| compound | symmetry | system | theory | remark | volume [Å³/atom] | measured |
|---|---|---|---|---|---|---|
| Zr3VS2Se6 | #6 | - | PBE+D3(BJ) | - | 22 | - |
| ZnMg14Sb | #187 | - | DFT (PBEsol) | - | 22 | - |
| SiC | Cm | - | Tersoff (force field) | - | 11 | SiC (24-layer polytype, R3m): volume 10.37 Å³/atom (diffraction) |
| Cu3AgO2 | #166 | under an applied pressure of 16 GPa | DFT (PBE) | - | 13 | - |
| Al2YLaO6 | #155 | (0001) in-plane biaxial strain of -2% | PET-MAD-S 1.6 (machine-learned potential) | - | 10 | - |
| SnMoS2Se2 | P3m1 | -0.8% biaxial strain in the (0001) plane | PBE+D3(BJ) | doubtful: the k-mesh, or the interpolation on it, may be too coarse | 21 | - |
| MnFePtNi9 | P4mm | - | SevenNet-0 (machine-learned potential) | - | 11 | - |
| Pt4MoW6Nb | #6 | (010) in-plane biaxial strain of +1% | DFT (PBEsol) | - | 16 | - |